Compound & Symmetry & Case & Functional & Result & experiment \\
\hline
BN & - & (10-10) film, about 9 Å thick & PBE0@PBE & VBM depth below vacuum 7.60 eV & - \\
Ti$_{2}$HfCN$_{2}$ & #44 & - & LAK & density of states within about 0.4 eV of the Fermi energy 0.338 states/eV per atom & - \\
(100) ceric oxide surface & #141 & 4.2 Å thick film & revPBE+D3(BJ) & VBM depth below vacuum 5.24 eV & CeO2 (Fm-3m): ionisation energy = 7.6 eV (film, (100) face, photoelectron spectroscopy) \\
AsP & - & neutral As-on-P antisite (site 3 of 3) in a sheet, 36-atom cell & hybrid DFT (HSE06) & VBM depth below vacuum 4.86 eV & - \\